## WC (P4/nmm, No. 129), +0.75% isotropic strain within the (100) plane
MN15-L results
calculated band gap: 0.0 eV
lab value: unstrained WC (P-6m2): band gap 0 eV (a metal, no gap)

## CdSnSTe (P4/mmm, No. 123), pressure: 2 GPa
PBEsol results
calculated band gap: 0.0 eV

## TaNb2MoC4 (Cm, No. 8)
HSE06 results
calculated band gap: 0.0 eV

## UVC2 (Pnma), +0.75% uniaxial strain along [001]
HSE06 results
calculated band gap: 0.0 eV

## Hf4NbS8Te2 (P3m1, No. 156), uniaxially strained by -1% along [11-20]
rVV10 results
calculated band gap: 0.0 eV

## AmOBr, sheet, isotropic in-plane strain of +1.5%
HSE06 results
remark: doubtful
calculated band gap: 2.3 eV

## C30H18 (P21/c, No. 14), pressure: 6 GPa
HSE06+D3 results
calculated band gap: 2.8 eV

## Mn3Si (Pm-3n, No. 223), pressure: 6 GPa
HSE06 results
remark: doubtful: the cell isn't fully relaxed
calculated band gap: 0.0 eV
lab value: Mn3Si (Fm-3m) at ambient pressure: band gap 0 eV (a metal, no gap)

## AsS2 (C2/m), on the lattice of SbS2
PBE0 results
calculated band gap: 2.3 eV

## HfTa2W8 (C2/m, No. 12), uniaxially strained by -0.75% along [001]
HSE06 results
calculated band gap: 0.0 eV

## ordered CrSeCl0.5I0.5 (Pmm2, No. 25), +3% (001) biaxial strain, out-of-plane dimension fixed
r2SCAN+SOC results
calculated band gap: 0.2 eV

## Hf2Zr2C3O (R-3m), at 5 GPa
HSE06 results
calculated band gap: 0.0 eV

## SmSF (P4/nmm, No. 129), pressure: 8 GPa
PBEsol results
calculated band gap: 0.0 eV
lab value: SmSF (P4/nmm) at ambient pressure: band gap 2.53 eV (optical absorption edge)

## ordered Hf0.75Ti0.25Se1.25Te0.75 (P3m1, No. 156), uniaxially strained by +0.8% along [1-100]
HSE06+D3(BJ) results
calculated band gap: 0.0 eV

## Ta2Hf5 (C2/m, No. 12)
r2SCAN results
calculated band gap: 0.0 eV

## Ga2SbB2As5 (Cm, No. 8), lattice parameters set to Ga2AlB2As5 values
HSE06 results
calculated band gap: 0.0 eV